Simulation summary

When ZrW4Ti3Si8 [Pm] is calculated with MACE-MPA-0 (machine-learned potential) (remark: doubtful: it relaxed to a cell whose proportions differ from the given one's by over 8%), the Hill shear modulus is 74.75 GPa, the aggregate Young's modulus Y (VRH) is 195.7 GPa, the ν_VRH is 0.309, the polycrystalline P-wave velocity is 5.662 km/s, the aggregate shear-wave velocity V_S is 2.976 km/s and the Debye temperature (elastic) is 404.5 K.
When LiBiO3 [R-3] is calculated with SevenNet-l3i5 (machine-learned potential), the Hill shear modulus is 16.70 GPa, the aggregate Young's modulus Y (VRH) is 46.06 GPa, the elastic stiffness c11 is 154.6 GPa, the elastic stiffness c12 is 73.19 GPa, the elastic stiffness c13 is 22.60 GPa and the elastic stiffness c33 is 78.44 GPa.
We ran PET-OMat-S (machine-learned potential) on rock-salt LaS [Fm-3m] and found that its Hill shear modulus is 30.85 GPa, its aggregate Young's modulus Y (VRH) is 81.74 GPa, its elastic stiffness c11 is 182.9 GPa, its elastic stiffness c12 is 25.12 GPa, its elastic stiffness c44 is 14.46 GPa and its ν_VRH is 0.325.
We ran MACE-MPA-0 (machine-learned potential) on CuCd3Zn4O8 [Cm] and found that its Hill shear modulus is 26.32 GPa, its aggregate Young's modulus Y (VRH) is 72.92 GPa, its ν_VRH is 0.385, its polycrystalline P-wave velocity is 4.880 km/s, its aggregate shear-wave velocity V_S is 2.109 km/s and its Debye temperature (elastic) is 295.3 K.
We ran PET-OMat-S (machine-learned potential) on Ta2Nb3MoC6 [P3m1] and found that its Hill shear modulus is 165.2 GPa, its aggregate Young's modulus Y (VRH) is 418.6 GPa, its elastic stiffness c11 is 505.1 GPa, its elastic stiffness c12 is 182.1 GPa, its elastic stiffness c13 is 211.3 GPa and its elastic stiffness c33 is 476.0 GPa.
We ran PET-OMat-S (machine-learned potential) on TiHf2NbSi4 [Pmmm] and found that its Hill shear modulus is 46.48 GPa, its aggregate Young's modulus Y (VRH) is 124.8 GPa, its ν_VRH is 0.343, its polycrystalline P-wave velocity is 5.042 km/s, its aggregate shear-wave velocity V_S is 2.466 km/s and its Debye temperature (elastic) is 323.5 K.
When Cd2AsCl [R3m] is calculated with SevenNet-l3i5+D3(BJ) (machine-learned potential) (remark: doubtful: the cell is unstable against strain in DFT), the Hill shear modulus is 7.47 GPa, the aggregate Young's modulus Y (VRH) is 20.84 GPa, the elastic stiffness c11 is 63.74 GPa, the elastic stiffness c12 is 42.07 GPa, the elastic stiffness c13 is 19.03 GPa and the elastic stiffness c33 is 35.07 GPa.
When Al7N2P3As2 [Cm] is calculated with SevenNet-0 (machine-learned potential), the Hill shear modulus is 34.20 GPa and the aggregate Young's modulus Y (VRH) is 91.72 GPa.
When In2PSb [P-4m2] is calculated with PET-OMat-S (machine-learned potential), the Hill shear modulus is 23.89 GPa, the aggregate Young's modulus Y (VRH) is 61.02 GPa, the elastic stiffness c11 is 84.32 GPa, the elastic stiffness c12 is 17.76 GPa, the elastic stiffness c13 is 34.90 GPa and the elastic stiffness c33 is 66.67 GPa.
We ran DFT-r2SCAN on In2SbAs [P-4m2] and found that its Hill shear modulus is 24.59 GPa, its aggregate Young's modulus Y (VRH) is 63.32 GPa, its elastic stiffness c11 is 87.15 GPa, its elastic stiffness c12 is 22.92 GPa, its elastic stiffness c13 is 38.69 GPa and its elastic stiffness c33 is 71.91 GPa.
When ZrCdH3 [Cmcm] is calculated with SevenNet-l3i5 (machine-learned potential), the Hill shear modulus is 20.73 GPa and the aggregate Young's modulus Y (VRH) is 55.93 GPa.
We ran MACE-MPA-0 (machine-learned potential) on Cu3Au-type TiPt3 and found that its Hill shear modulus is 112.0 GPa, its aggregate Young's modulus Y (VRH) is 292.4 GPa, its elastic stiffness c11 is 370.4 GPa, its elastic stiffness c12 is 190.7 GPa, its elastic stiffness c44 is 129.7 GPa and its ν_VRH is 0.305.
We ran MACE-MPA-0 (machine-learned potential) on WMo5C6 [Amm2] and found that its Hill shear modulus is 163.6 GPa, its aggregate Young's modulus Y (VRH) is 429.9 GPa, its ν_VRH is 0.314, its polycrystalline P-wave velocity is 7.804 km/s, its aggregate shear-wave velocity V_S is 4.065 km/s and its Debye temperature (elastic) is 622.7 K.
We ran MACE-MPA-0 (machine-learned potential) on InGa2Al3As6 [P31m] and found that its Hill shear modulus is 30.06 GPa, its aggregate Young's modulus Y (VRH) is 78.58 GPa, its elastic stiffness c11 is 113.4 GPa, its elastic stiffness c12 is 55.38 GPa, its elastic stiffness c13 is 34.80 GPa and its elastic stiffness c33 is 133.9 GPa.
When InScO3 [C2/m] is calculated with SevenNet-0 (machine-learned potential), the Hill shear modulus is 31.33 GPa, the aggregate Young's modulus Y (VRH) is 87.14 GPa, the ν_VRH is 0.391, the polycrystalline P-wave velocity is 5.753 km/s, the aggregate shear-wave velocity V_S is 2.435 km/s and the Debye temperature (elastic) is 348.1 K.
We ran PET-OMAD-S (machine-learned potential) on CdZnSe2 [P3m1] and found that its Hill shear modulus is 19.68 GPa, its aggregate Young's modulus Y (VRH) is 52.79 GPa, its elastic stiffness c11 is 79.95 GPa, its elastic stiffness c12 is 43.52 GPa, its elastic stiffness c13 is 37.82 GPa and its elastic stiffness c33 is 100.9 GPa.
When CaMgCo2Al8 [Cmmm] is calculated with PET-OMat-S (machine-learned potential), the Hill shear modulus is 37.48 GPa and the aggregate Young's modulus Y (VRH) is 94.21 GPa.
When CdHgSe2 [P-4m2] is calculated with DFT-PBE, the Hill shear modulus is 13.99 GPa, the aggregate Young's modulus Y (VRH) is 37.95 GPa, the E − E(Pmn21) is 0.69 meV per atom, the ν_VRH is 0.356, the polycrystalline P-wave velocity is 3.122 km/s and the aggregate shear-wave velocity V_S is 1.475 km/s.
When rocksalt GaAs is calculated with GFN1-xTB (tight binding), the Hill shear modulus is 19.28 GPa, the aggregate Young's modulus Y (VRH) is 52.86 GPa and the energy relative to zinc blende is 214.4 meV per atom. In experiments on GaAs (F-43m), the shear modulus is 46.6 GPa. In experiments on GaAs (zincblende, F-43m), the Young's modulus is 120.4 GPa (isotropic polycrystal average).
We ran MACE-MPA-0 (machine-learned potential) on RhIrO4 [Cmmm] and found that its Hill shear modulus is 73.39 GPa and its aggregate Young's modulus Y (VRH) is 198.1 GPa.
When ZrMoN2 [P-6m2] is calculated with PET-OMat-S (machine-learned potential), the Hill shear modulus is 82.98 GPa, the aggregate Young's modulus Y (VRH) is 222.3 GPa, the ν_VRH is 0.339, the polycrystalline P-wave velocity is 7.011 km/s, the aggregate shear-wave velocity V_S is 3.457 km/s and the Debye temperature (elastic) is 493.1 K.
When Pb2GeSe3 [P-3m1] is calculated with DFT-PBE, the Hill shear modulus is 32.31 GPa, the aggregate Young's modulus Y (VRH) is 79.79 GPa, the elastic stiffness c11 is 89.47 GPa, the elastic stiffness c12 is 22.49 GPa, the elastic stiffness c13 is 36.59 GPa and the elastic stiffness c33 is 80.71 GPa.
We ran MACE-MPA-0 (machine-learned potential) on InNa3O2 [Pmmm] and found that its Hill shear modulus is 24.18 GPa, its aggregate Young's modulus Y (VRH) is 59.08 GPa, its ω_max(Γ) of the simulation cell is 395.2 1/cm, its ν_VRH is 0.221, its polycrystalline P-wave velocity is 4.489 km/s and its aggregate shear-wave velocity V_S is 2.686 km/s.
When L12 ScPd3 is calculated with PET-MAD-S 1.6 (machine-learned potential), the Hill shear modulus is 61.47 GPa, the aggregate Young's modulus Y (VRH) is 160.2 GPa, the elastic stiffness c11 is 195.6 GPa, the elastic stiffness c12 is 105.6 GPa, the elastic stiffness c44 is 75.74 GPa and the ν_VRH is 0.303.